{"compound": "ZrYTe", "space_group": "P4/nmm", "method": "AM05", "remark": "doubtful: it includes the strain energy of another functional's geometry", "ΔEf [eV/atom]": -0.91}
{"compound": "TiHgCu2SSe3", "space_group": "Cm", "system": "+4.5% [001]/[010] shear strain", "method": "DFT (r2SCAN)", "energy difference ΔE with respect to the unstrained lattice [meV atom⁻¹]": 2.388, "shear stress σs [GPa]": 0.757}
{"compound": "TaMo5Ir2", "space_group": "P-4m2", "method": "OFR2", "remark": "doubtful: it includes the strain energy of another functional's geometry", "ΔEf [eV/atom]": -0.17}
{"compound": "Cd2ZnS3", "space_group": "P3m1", "method": "DFT-PBEsol", "remark": "without LO-TO splitting", "top zone-centre optical mode [cm⁻¹]": 325}
{"compound": "AlCu", "space_group": "P42/mmc", "method": "DFT-PBEsol", "mean atomic volume [Å3/atom]": 13.2, "measured": "AlCu (C2/m): volume 14.03 Å³/atom (diffraction)"}
{"compound": "GaInTe3", "space_group": "Cmc21", "system": "+4.5% uniaxial deformation along [100], cell otherwise fixed", "method": "HSE06+D3(BJ)", "lowest zone-center optical phonon frequency (negative if imaginary) [cm⁻¹]": 25.46}
{"compound": "Sn2Hf2O", "space_group": "P-3m1", "method": "DFT (r2SCAN)", "mean atomic volume [Å3/atom]": 20.2}
{"compound": "CdI2-type vanadium diiodide", "space_group": "P-3m1", "system": "+1.5% axial strain in the [1-100] direction", "method": "r2SCAN+D3(BJ)", "magnetization M [μB/atom]": 1.00}
{"compound": "ZnCd2SSe2", "space_group": "P3m1", "method": "PET-MAD-S 1.6 (machine-learned potential)", "mean atomic volume [Å3/atom]": 25.6}
{"compound": "InGa3P3Sb", "space_group": "P3m1", "system": "+0.8% biaxial strain in the (11-20) plane", "method": "HSEsol+SOC", "mean atomic volume [Å3/atom]": 23.4}
{"compound": "Al2In2P3As", "space_group": "P3m1", "method": "DFT (r2SCAN)", "volumetric mass density [g/cm^3]": 3.966, "mean nearest-neighbour distance [Å]": 2.447, "a-axis lattice constant [Å]": 4.041, "unit-cell parameter c [Å]": 13.36, "mean distance between the indium site and the 4 closest atoms [Å]": 2.546}
{"compound": "CaB2Se4", "space_group": "Cccm", "system": "in the CaB2S4 lattice", "method": "HISS+SOC", "calculated energy band gap [eV]": 2.28}
{"compound": "Hf2V3Pt", "space_group": "R-3m", "method": "DFT (r2SCAN)", "near-Fermi-level density of states (DOS, window half-width ≈ 0.2 eV) [states/eV per atom]": 0.779, "directionally averaged bare plasma frequency [eV]": 3.212, "basal-plane Drude plasma energy ħω_p [eV]": 3.485, "intraband plasma frequency ωp (E ∥ c) [eV]": 2.582, "ρ × λ (directional average) [10⁻¹⁶ Ω m²]": 13.96, "(ρλ)_ab [10⁻¹⁶ Ω m²]": 12.21}
{"compound": "Li3Fr2I2Br3", "space_group": "C2/m", "method": "hybrid DFT (HSE06)", "mean atomic volume [Å3/atom]": 36.1}
{"compound": "Pb2Sn2S2TeSe", "space_group": "Pm", "system": "-1.2% axial strain in the [100] direction", "method": "DFT (LDA)", "energy difference ΔE with respect to the unstrained lattice [meV atom⁻¹]": 0.361, "applied uniaxial stress (σ > 0 for tension) [GPa]": -0.355}
{"compound": "Al6AsSb5", "space_group": "P3m1", "method": "DFT-PBEsol", "ΔEf [eV/atom]": -0.15}
{"compound": "AgBi2Sc3Se8", "space_group": "R3m", "method": "DFT (LDA)", "calculated minimum vertical band gap [eV]": 1.193}
{"compound": "La4Y2SnSiC2", "space_group": "I4/mmm", "method": "hybrid DFT (HSE06)", "polycrystalline shear wave velocity [km/s]": 2.996, "Debye temperature from elastic constants [K]": 332.5}
{"compound": "Sn2PbGeSe2Te2", "space_group": "Pm", "system": "+1.6% biaxial strain in the (001) plane", "method": "r2SCAN+rVV10", "remark": "without LO-TO splitting", "top zone-centre optical mode [cm⁻¹]": 194}
{"compound": "Bi2Ru3Ti2", "space_group": "R3m", "method": "r2SCAN+SOC", "hole effective mass (harmonic mean over directions) [m₀]": 0.528}
{"compound": "LaCo2In2B", "space_group": "P4/mmm", "method": "DFT-PBEsol", "remark": "without LO-TO splitting", "top zone-centre optical mode [cm⁻¹]": 468}
{"compound": "MgNa2SiS4", "space_group": "I-42m", "method": "hybrid DFT (HSE06)", "mean atomic volume [Å3/atom]": 20.3}
{"compound": "Al3AuPd2", "space_group": "P4/mmm", "system": "in the Pd2NiAl3 lattice", "method": "hybrid DFT (HSE06)", "near-Fermi-level density of states (DOS, window half-width ≈ 0.2 eV) [states/eV per atom]": 0.204}
{"compound": "PbSnAg2Br6", "space_group": "Cm", "system": "(001) in-plane biaxial strain of +1%", "method": "BLYP", "calculated minimum vertical band gap [eV]": 2.535}
{"compound": "Zn2Mg2BeTe5", "space_group": "R3m", "system": "+2.4% axial strain in the [1-100] direction", "method": "DFT-PBEsol", "energy difference ΔE with respect to the unstrained lattice [meV atom⁻¹]": 2.674, "applied uniaxial stress (σ > 0 for tension) [GPa]": 1.248}
{"compound": "ordered Ga0.2In0.8N", "space_group": "Imm2", "method": "evGW0@r2SCAN", "calculated energy band gap [eV]": 0.30, "measured": "Ga0.2In0.8N (alloy, P63mc): band gap 0.98 eV (film, 10 K, photoluminescence)"}
{"compound": "B2PAs", "space_group": "P-4m2", "method": "DFT-PBEsol", "remark": "without LO-TO splitting", "top zone-centre optical mode [cm⁻¹]": 758}
{"compound": "Zr2MoN", "space_group": "Immm", "method": "PET-MAD-S 1.6 (machine-learned potential)", "bulk modulus B0 [GPa]": 143}
{"compound": "ordered Mg0.4Zn0.6O", "space_group": "I-4m2", "method": "mBJ", "calculated minimum vertical band gap [eV]": 3.181, "measured": "Mg0.4Zn0.6O (alloy, wurtzite, P63mc): optical gap 4.35 eV (film, 298 K, direct-gap plot, excitonic edge, barrier layer, optical transmittance)"}
{"compound": "AgBa2Sb", "space_group": "R3m", "method": "DFT (LDA)", "me* [m₀]": 0.32}
{"compound": "Hf2Zr4Ga3N3", "space_group": "P1", "method": "hybrid DFT (HSE06)", "near-Fermi-level density of states (DOS, window half-width ≈ 0.4 eV) [states/eV per atom]": 0.300, "excess enthalpy over a mechanical mixture of R3m Hf2GaN and R3m Zr2GaN [meV atom⁻¹]": -1.868}
{"compound": "V6AlSn", "space_group": "Pm-3", "method": "OFR2", "near-Fermi-level density of states (DOS, window half-width ≈ 0.2 eV) [states/eV per atom]": 1.770}